First-principles data

MACE-MPA-0 (machine-learned potential) gives Sc<sub>4</sub>HfCd<sub>5</sub> (P4/mmm) a G<sub>H</sub> of 31.56 GPa, a VRH Young's modulus of 82.51 GPa, an elastic stiffness coefficient c<sub>11</sub> of 86.00 GPa, an elastic stiffness coefficient c<sub>12</sub> of 64.92 GPa, an elastic stiffness coefficient c<sub>13</sub> of 63.39 GPa and an elastic stiffness coefficient c<sub>33</sub> of 85.93 GPa. PBEsol gives Mg<sub>3</sub>Be<sub>4</sub>S<sub>3</sub>Te<sub>4</sub> (R3m) a theoretical bandgap of 0.87 eV. MACE-MPA-0 (machine-learned potential) gives ZnNiPd<sub>6</sub> (P4/mmm) an enthalpy of formation of -0.14 eV atom⁻¹. r2SCAN gives Zr<sub>4</sub>N<sub>2</sub>O<sub>5</sub> (I4cm) (+2% biaxial strain parallel to (110)) a lowest q = 0 optical phonon frequency ν<sub>opt</sub> (minus sign if imaginary) of 100.3 cm^-1, an average ε<sub>∞</sub> of 5.992 and a directionally averaged long-wavelength refractive index of 2.448. rev-vdW-DF2 predicts that Sb<sub>3</sub>AsP<sub>12</sub> (R3m) has an enthalpy of formation of 0.15 eV atom⁻¹. PBEsol gives CuMoF6 (P-3) a theoretical bandgap of 0.00 eV. r2SCAN gives Cr<sub>4</sub>Al<sub>11</sub> (P-1) a longest Cr bond length in the first coordination shell of 3.062 Å. r2SCAN gives La<sub>2</sub>Al<sub>3</sub>LuO<sub>9</sub> (P3m1) an electron band mass of 0.49 m0. Measurements on MoGe2 (Pnma) find a volume of 15.65 Å³/atom (diffraction). HSE12 gives MoGe2 (Pnma) a mean atomic volume of 15.4 A^3/atom. r2SCAN predicts that HfFe<sub>5</sub> (F-43m) (+1% biaxial strain parallel to (001)) has a net spin moment of 1.96 Bohr magnetons per atom. r2SCAN gives SrTiB4 (P6/mmm) a theoretical bandgap of 0.00 eV. r2SCAN gives Pb5SSe4 (Immm) (remark: doubtful) a hole conductivity effective mass (directional harmonic mean) of 0.139 m0. HSE06 gives Cd<sub>7</sub>MgS<sub>7</sub>Se (R3m) a theoretical bandgap of 2.24 eV. MACE-MPA-0 (machine-learned potential) predicts that Cd<sub>7</sub>S<sub>2</sub>Se<sub>2</sub>Te<sub>3</sub> (R-3m) has a lowest q = 0 optical phonon frequency ν<sub>opt</sub> (minus sign if imaginary) of -43.01 cm^-1. r2SCAN predicts that Sc<sub>3</sub>GaAl<sub>4</sub>N<sub>8</sub> (Cm) (-2% biaxial strain parallel to (010)) has an electron band mass of 0.35 m0. SOGGA11 predicts that Ba<sub>2</sub>MgBi<sub>2</sub> (Cmc2<sub>1</sub>) has a theoretical minimum direct energy gap of 0.774 eV. HISS+SOC predicts that BaSrZr<sub>2</sub>O<sub>6</sub> (R3m) (at 5 GPa) has a theoretical bandgap of 5.74 eV. LDA gives Cd3SeTe2 (I4/mmm) (at 3 GPa) a N(E) within ~0.2 eV of E<sub>F</sub> of 0.379 states/eV per atom. PBEsol+DMFT gives Ti<sub>6</sub>MgS<sub>2</sub> (P-62m) a largest lasting magnetic moment of any d shell in the paramagnetic regime of 0.150 Bohr magnetons, a largest instantaneous d-shell moment m<sub>inst</sub> of 1.707 Bohr magnetons and a quasiparticle mass enhancement factor m*/m<sub>b</sub> of 1.223. SG4 predicts that Fr<sub>2</sub>HfCl<sub>6</sub> (P-3m1) has a mean atomic volume of 32.6 A^3/atom. evGW0@r2SCAN predicts that K<sub>2</sub>Ga<sub>2</sub>IBr<sub>5</sub> (P1) has a theoretical minimum direct energy gap of 2.681 eV. r2SCAN gives Ag3Sn (P63/mmc) (+1.6% biaxial strain in the (10-10) plane, other dimensions held) (remark: doubtful) a N(E) within ~0.2 eV of E<sub>F</sub> of 0.270 states/eV per atom. PET-MAD-S 1.6 (machine-learned potential) predicts that Sr<sub>2</sub>Ag<sub>3</sub>GaSn<sub>4</sub> (P-4m2) has an enthalpy of formation of -0.39 eV atom⁻¹. optB86b-vdW gives Mg<sub>2</sub>LaRh (Cmcm) a N(E) within ~0.2 eV of E<sub>F</sub> of 0.638 states/eV per atom. r2SCAN gives TiW<sub>2</sub>Ge<sub>2</sub> (P4/mbm) a volumetric mass density of 11.99 g/cm³, an average nearest-neighbor distance ⟨d<sub>NN</sub>⟩ of 2.591 Å, a unit-cell edge length a of 6.846 Å, a c lattice constant of 3.315 Å and a mean distance between the tungsten site and the 6 closest atoms of 2.604 Å. HSE06 gives BaLa2O4 (Cmcm) (+1.5% uniaxial strain along [100], other dimensions held) a theoretical bandgap of 3.91 eV. LDA predicts that HfNbPtS<sub>6</sub> (P3m1) has a N(E) within ~0.2 eV of E<sub>F</sub> of 0.283 states/eV per atom. r2SCAN gives MgCd<sub>3</sub>Hf<sub>4</sub>N<sub>8</sub> (C2) (using the MgZn<sub>3</sub>Hf<sub>4</sub>N<sub>8</sub> cell parameters) a theoretical minimum direct energy gap of 2.662 eV. r2SCAN+D3(BJ) predicts that TiSn2NbSe8 (P3m1) has a theoretical bandgap of 0.00 eV. PBEsol predicts that W<sub>3</sub>Si<sub>5</sub>C<sub>8</sub> (P3m1) has a mean atomic volume of 11.3 A^3/atom. r2SCAN predicts that LaY3Co2In2 (Cm) (+2% biaxial strain in the (001) plane, other dimensions held) has an average nearest-neighbor distance ⟨d<sub>NN</sub>⟩ of 2.651 Å, a minimum first-shell distance around La of 2.513 Å and a longest La bond length in the first coordination shell of 2.513 Å. Experiment gives unstrained AgAlS2 (I-42d) a band gap of 3.13 eV (single crystal, room-temperature gap). optB88-vdW predicts that AgAlS<sub>2</sub> (Pna2<sub>1</sub>) (uniaxially strained by +3% along [001]) has a theoretical minimum direct energy gap of 2.154 eV.